{"formula": "silica", "sg": "#5", "xc": "LDA", "calculated smallest direct gap [eV]": 5.623, "experimental value": "SiO2 (P42/mnm): optical gap = 8.75 eV (single crystal, 290 K, optical absorption threshold)"}
{"formula": "TlInClBr", "sg": "#99", "case": "under uniaxial strain of -1% in the [001] direction", "xc": "SCAN", "calculated smallest direct gap [eV]": 2.053}
{"formula": "InGaAlP3", "sg": "P3m1", "xc": "HSEsol", "calculated smallest direct gap [eV]": 1.934}
{"formula": "Ga3AlN4", "sg": "Cm", "case": "+3% uniaxial strain along [001]", "xc": "HSE06@PBE", "calculated smallest direct gap [eV]": 3.530, "experimental value": "Ga3AlN4 (alloy, P63mc): band gap = 3.95 eV (film, 106 nm, 300 K, spectroscopic ellipsometry)"}
{"formula": "Pb3ZrTi2O9", "sg": "P4mm", "xc": "GGA-PBEsol", "calculated smallest direct gap [eV]": 1.997}
{"formula": "Li3PbGaTe4", "sg": "#215", "xc": "HSE06", "calculated smallest direct gap [eV]": 1.153}
{"formula": "ordered Mg0.4Cd0.6O", "sg": "#44", "xc": "GGA-PBEsol", "calculated smallest direct gap [eV]": 0.492}
{"formula": "AgHF2", "sg": "R-3m", "case": "on the lattice of NaHF2", "xc": "r²SCAN", "calculated smallest direct gap [eV]": 1.700}